Q: What does PBEsol give for orthorhombic Ag₂HfSe₃ (No. 36)?
A: The calculated electronic band gap is 0.8 eV.

Q: What does MN12-SX give for antiperovskite Sr₃GeO (No. 62) (under 2 GPa)?
A: The calculated electronic band gap is 0.7 eV.

Task: estimate the rMS-RPBEl result for rhombohedral BaOsF₆ (No. 166) (under 2.5 GPa).
Answer: calculated electronic band gap 0.3 eV

Task: estimate the HISS result for orthorhombic ZrPd₆Ga (No. 38) ((001) biaxial strain, ε = +0.5%).
Answer: calculated electronic band gap 0.0 eV

Task: estimate the r²SCAN result for tetragonal CaLaSe₂ (No. 123) ((001) biaxial strain, ε = -0.75%).
Answer: calculated electronic band gap 0.0 eV

Task: estimate the PBE0 result for hexagonal lead telluride (No. 194) (input structure: wurtzite (B4)).
Answer: calculated electronic band gap 2.2 eV
As measured, PbTe (phase not stated) has a band gap of 0.31 eV (300 K, at L point).

Q: What does HSE06 give for monoclinic CuNbO₃ (No. 14)?
A: The calculated electronic band gap is 1.8 eV.
In experiments on CuNbO3 (C2/m), the band gap is 2.0 eV.

Task: estimate the r²SCAN+SOC result for tetragonal FeAlSn (No. 107).
Answer: calculated electronic band gap 0.0 eV